Compound; Space group; System; Theory; Remark; Result; measured
CaBaHf2O6; Amm2, No. 38; lattice parameters set to CaPbHf2O6 values; r2SCAN meta-GGA; -; "avg. NN distance r_NN 2.145 Å; average distance from the Ba site to its 6 nearest neighbors 2.750 Å"; -
monoclinic CuF2; -; -4.5% [001] uniaxial strain; DFT (PBE); not the ground state; cell volume per atom 11.9 Å^3/atom; unstrained CuF2 (P21/c): volume = 11.57 Å³/atom (diffraction)
ordered PtGe0.25Si0.75; Pm, No. 6; +1% [100] uniaxial strain; PET-OMAD-S (machine-learned potential); -; cell volume per atom 15.2 Å^3/atom; -
IrCo4Al7; Pmmm, No. 47; biaxially strained by -0.5% in the (001) plane; DFT (PBE); -; "a 4.148 Å; b-axis length 5.262 Å; c lattice constant 8.146 Å; mass per unit volume 5.761 g/cm3; avg. NN distance r_NN 2.422 Å; minimum distance from Co to its nearest neighbors 2.401 Å"; -
Zn2Sn3O8; P63mc, No. 186; biaxially strained by -2% in the (0001) plane; DFT (PBEsol); -; "energy difference ΔE with respect to the unstrained lattice 10.24 meV/atom; average in-plane normal stress (+ tensile, − compressive) -6.603 GPa"; -
InP; I4/mcm, No. 140; -; DFT (PBEsol); -; cell volume per atom 20.1 Å^3/atom; InP (F-43m): volume = 25.03 Å³/atom (diffraction)
InAlO3; R3c, No. 161; biaxially strained by +1% in the (0001) plane; HSE06@PBE; -; calculated E_g (direct) 3.926 eV; -
Ga4AlAs4Sb; Imm2, No. 44; -; PBE0; -; calculated band-gap energy 1.42 eV; -
Ag; Im-3m; -; DFT-LDA; doubtful; structural energy difference ΔE relative to the hcp phase 27.25 meV/atom; -
ordered Na0.5Li0.5Cl; P4/mmm, No. 123; -; TPSS; -; "hole eff. mass (directional harmonic avg.) 1.272 m_0; VRH shear modulus G 17.55 GPa; polycrystalline Young's modulus (Hill) 43.24 GPa; C11 50.38 GPa; C12 17.23 GPa"; -
BaCl2; P-62m, No. 189; -1.5% [11-20] uniaxial strain; DFT (PBE); -; hole eff. mass (directional harmonic avg.) 1.128 m_0; -
ScGaBi2O6; R3; +0.8% uniaxial strain along [11-20]; CHGNet 0.3.0 (machine-learned potential); -; "energy difference ΔE with respect to the unstrained lattice 0.233 meV/atom; longitudinal stress in uniaxial tension (+) or compression (−) 0.716 GPa"; -